Crystal	Symmetry	experiment	Theory	Volume per atom [Å³ per atom]
hexagonal NaK2Sb	P6_3mc, no. 186	-	MS2	39
Sn3Si	P-4m2	-	PET-OMAD-S (machine-learned potential)	31
monoclinic GaIn4Sb2As3	Cm, no. 8	-	PBEsol	29
orthorhombic SnTl2Hf4	Cmmm, no. 65	-	PBEsol	22
Sc2TaNbO8	Cm	-	LDA	13
trigonal BAlN2	P3m1, no. 156	-	PBEsol	8
tetragonal GaInSe2	P4/mmm, no. 123	-	PET-MAD-S 1.6 (machine-learned potential)	23
HfGa2-type Al2Ti	-	Al2Ti (Cmmm): volume 16.09 Å³/atom (diffraction)	PBE	16
monoclinic Ni3PtPd2Ge2Si	Pm, no. 6	-	PET-OMat-S (machine-learned potential)	14
cubic Ag3Cu	Pm-3m, no. 221	-	r2SCAN+D3(BJ)-ATM	16
AlAs	-	volume 22.67 Å³/atom (diffraction)	LDA	22
ZnCdHg2S3Se	Pmm2	-	r2SCAN	25
monoclinic AlGaAsP	Cm, no. 8	-	r2SCAN+D3(BJ)	21
pyrite-type PdSe2	-	PdSe2 (Pbca): volume 21.20 Å³/atom (diffraction)	PBEsol	19
monoclinic IrSe2	C2/m, no. 12	IrSe2 (Pnma): volume 19.35 Å³/atom (diffraction)	PBE	20
beta-InSe	P63/mmc	-	PBE+D3(BJ)	29